Computed values

compound, space group, case, theory, remark, result, measured
CNNi₈, P4/mmm, ferromagnetic (100) planes stacked antiferromagnetically, DFT (PBE), -, DOS near EF (about ±0.2 eV) 1.557 states/eV per atom; maximum site-projected spin moment 0.664 μB; energy with respect to the ferromagnetically initialized state 0.00 meV per Ni atom, -
As₂O₇Zn₂, C2/m, under biaxial strain of +2.4% in the (010) plane, PBE+D3(BJ), -, mh* (harmonic average over directions) 1.661 m₀, -
ZrRh, Pm-3m, -, optB88-vdW, -, volume per atom 17.8 Å³ per atom, volume 17.89 Å³/atom (diffraction)
Bi3AsSe3Te3, R3m, -, r2SCAN+D4, doubtful: it includes the strain energy of another functional's geometry, formation energy -0.26 eV/atom, -
Sn2Si, Imma, +0.5% uniaxial strain along [010], GFN1-xTB (tight binding), -, volume per atom 29.3 Å³ per atom, -
CrN₃Ti₂, Immm, -, PW91, -, total magnetic moment per atom 0.30 μB per atom, -
Ag₂In₃, C2/m, at 2 GPa, DFT (PBEsol), -, volumetric mass density 9.085 g/cm³; volumetric strain -2.973 %, -
CdSeTe₂Zn₂, Cm, under biaxial strain of +1.2% in the (010) plane, PET-OMat-S (machine-learned potential), -, strain-induced change in total energy 2.187 meV per atom; mean in-plane stress σ∥ (positive = tensile) 0.974 GPa, -
Ga3NPAs, P3m1, -, DFT-LDA, -, volume per atom 17.4 Å³ per atom, -
Mo4SSeTe6, P3m1, "+3% biaxial strain in the (10-10) plane, other dimensions held", rev-vdW-DF2, -, mean in-plane stress σ∥ (positive = tensile) 2.545 GPa, -
Zr4N4SO, Cm, -, SevenNet-0+D3(BJ) (machine-learned potential), -, compression modulus 71 GPa, -
1T-HfSe2, P-3m1, -2% biaxial strain in the (0001) plane, PBE+D3(BJ), -, lattice constant a 3.641 Å; unit-cell parameter c 6.110 Å; volumetric mass density 7.962 g/cm³; ⟨dNN⟩ 2.654 Å; shortest bond length from Se to its first coordination sphere 2.654 Å; d_max from Se to its first coordination shell 2.654 Å, "unstrained HfSe2 (P-3m1): density 7.46 g/cm³; unstrained HfSe2 (octahedral coordination, P-3m1): a = 3.748, c = 6.159 Å"
O₆Pb₂SnTi, I4mm, +2% uniaxial deformation along [100], DFT (PBEsol), -, volume per atom 13.0 Å³ per atom, -
Ni₂PdSi₈Ti, Cmmm, -, r2SCAN meta-GGA, -, DOS near EF (about ±0.4 eV) 0.400 states/eV per atom, -
N₄SiSn₂, Fd3̄m, -, r2SCAN meta-GGA, -, volume per atom 11.4 Å³ per atom, -
Ge₄S₂SeTe, Pm, under biaxial strain of -1% in the (001) plane, rev-vdW-DF2, -, lattice constant a 4.406 Å; b 3.827 Å; unit-cell parameter c 11.00 Å; volumetric mass density 5.025 g/cm³; ⟨dNN⟩ 2.502 Å; shortest bond length from Ge to its first coordination sphere 2.412 Å, -
NNbO₃Ti, P2₁, -, DFT (PBEsol), -, elastic Debye temperature θD 685.8 K, -
Cd₃SeTe₂, C2, under biaxial strain of +1.5% in the (001) plane, DFT (PBEsol), -, DOS near EF (about ±0.2 eV) 0.022 states/eV per atom; strain-induced change in total energy 2.221 meV per atom; mean in-plane stress σ∥ (positive = tensile) 0.818 GPa, -
AlGa₃In₄N₇P, Pm, under biaxial strain of +3% in the (001) plane, DFT (PBE), -, volume per atom 15.2 Å³ per atom, -
VWCN, P3m1, -, DFT-LDA, doubtful: it includes the strain energy of another functional's geometry, formation energy -0.93 eV/atom, -
InSb, Immm, -, r2SCAN meta-GGA, -, DOS near EF (about ±0.4 eV) 0.370 states/eV per atom; ΔE relative to the WZ phase 195.9 meV per atom, -
CrNb₂Se₄, C2/m, -1% uniaxial deformation along [100], r2SCAN meta-GGA, doubtful, volume per atom 18.8 Å³ per atom, unstrained CrNb2Se4 (C2/m): volume 19.17 Å³/atom (diffraction)
Mn3NiP2, Pmc21, -, DFT (PBE), -, total magnetic moment per atom 0.00 μB per atom, -
CrHf₂N₅Nb₂, I4/mmm, under biaxial strain of +2.4% in the (001) plane, r2SCAN meta-GGA, -, total magnetic moment per atom 0.19 μB per atom, -